Calculated properties

- YGe3 (space group Cmcm): HSE06 formation energy from the elements -0.48 eV atom⁻¹
- Cu2VAlO4 (space group P-3m1): MS-PBEl (remark: doubtful: it includes the strain energy of another functional's geometry) formation energy from the elements -1.80 eV atom⁻¹
- Mg2Zn3Se4Te (space group Imm2): HSE06 formation energy from the elements -1.00 eV atom⁻¹
- Mg4Pt2GaSn (space group P-6m2): HSE06 (remark: doubtful: it includes the strain energy of another functional's geometry) formation energy from the elements -0.71 eV atom⁻¹
- Zr4RhCo3 (space group P4/mmm): r2SCAN formation energy from the elements -0.33 eV atom⁻¹
- Mo2VS4Se2 (space group P3m1): rev-vdW-DF2 formation energy from the elements -0.91 eV atom⁻¹
- Eu2In6Cd (space group P-3m1): r2SCAN formation energy from the elements -0.43 eV atom⁻¹
- Hf2ReRh (space group P4/mmm): PBEsol formation energy from the elements -0.71 eV atom⁻¹
- Cd2Zn2SSe3 (space group P3m1): PET-OMAD-S (machine-learned potential) formation energy from the elements -0.62 eV atom⁻¹
- W2Ta3Ni (space group P4/mmm): PET-OMat-S (machine-learned potential) formation energy from the elements 0.09 eV atom⁻¹
- arsenopyrite-type RhSb2: PBEsol (remark: doubtful: it includes the strain energy of another functional's geometry) formation energy from the elements -0.41 eV atom⁻¹
- Ba2CuO2Cl2 (space group I4/mmm): r2SCAN+rVV10 formation energy from the elements -2.43 eV atom⁻¹
- Cu5In2 (space group Cccm): LDA (remark: doubtful: it includes the strain energy of another functional's geometry) formation energy from the elements 0.00 eV atom⁻¹
- LaLu5IrTe2 (space group Amm2): MS-PBEl (remark: doubtful: it includes the strain energy of another functional's geometry) formation energy from the elements -0.77 eV atom⁻¹
- BaIrF6 (space group R-3m): RPA@r2SCAN formation energy from the elements -2.55 eV atom⁻¹
- Mo3Ag (space group Pm-3n): LDA (remark: doubtful: it includes the strain energy of another functional's geometry) formation energy from the elements 0.36 eV atom⁻¹
- Zr2AgNi3In2 (space group P-4m2): r2SCAN formation energy from the elements -0.34 eV atom⁻¹
- ThSi2-type YSi2: PBEsol formation energy from the elements -0.63 eV atom⁻¹
- CrFe3 (space group P-6m2): PET-OMat-S (machine-learned potential) formation energy from the elements 0.12 eV atom⁻¹
- Ti3Ir2NiGa2Si (space group Amm2): SevenNet-l3i5 (machine-learned potential) formation energy from the elements -0.81 eV atom⁻¹
- NaInAs (space group C2/m): TM (remark: doubtful: it includes the strain energy of another functional's geometry) formation energy from the elements -0.33 eV atom⁻¹
- V2B (space group I4/mcm): PET-OMAD-S (machine-learned potential) formation energy from the elements -0.58 eV atom⁻¹
- TiCo2Ge (space group Pm-3m): r2SCAN+rVV10 (remark: doubtful: it includes the strain energy of another functional's geometry) formation energy from the elements -0.35 eV atom⁻¹ [experiment: TiCo2Ge (Fm-3m): formation enthalpy = -237.2 kJ/mol, or -0.6146 eV/atom (powder, 298 K, high-temperature direct synthesis calorimetry)]
- Ta2HfVC3 (space group Cm): PBEsol formation energy from the elements -0.71 eV atom⁻¹